Calculated properties

crystal	space group	case	functional	remark	result	experiment
Al4SnO7	Pmn21	In-on-Sn substitution	the study of a defect (r2SCAN, against HSE06's band edges)	-	ΔE_f of the defect at midgap under optimal growth conditions for its formation 1.14 eV	-
Pt6Si5	P21/m	(102) surface	RPBE	perhaps lowered by a distortion	surface energy 1.25 J/m^2	-
c-BN	-	-	r²SCAN	-	V/N 5.9 Å3/atom	volume = 5.91 Å³/atom (diffraction)
CeMg2Rh3	P-3m1	(11-20) surface	the study of adsorption in the RPA (on RPBE's orbitals and structures)	-	energy of on-top CO relative to the most favourable alternative site in the random-phase approximation -0.43 eV	-
NaCa7V8O16	C2/m	-	HSE06	-	theoretical band-gap energy 1.63 eV	-
Y3ZrO	Pm-3m	(221) surface	r2SCAN+rVV10	-	surface energy 1.38 J/m^2	-
Ca7ZnZr12O32	Cm	start: r²SCAN	GW (G0W0@r2SCAN)	-	theoretical band-gap energy 5.93 eV	-
CaIrSn	Pnma	(101) surface, slab: large	RPBE	-	energy of adsorption of CO (GGA-RPBE) -2.17 eV	-
RbLuSe2	R-3m	-	derived from r2SCAN, and from the RPA on the lowest face (on RPBE's orbitals, with r2SCAN's relaxation)	-	Griffith fracture toughness (RPA) 0.234 MPa √m	-
Cu2AlBO4	I-4	-	r²SCAN	-	V/N 9.4 Å3/atom	-
CaPd2As2	I4/mmm	-	r²SCAN	-	V/N 18.9 Å3/atom	-
LiGaS2	Pna21	-	r²SCAN	-	compression modulus 47 GPa	-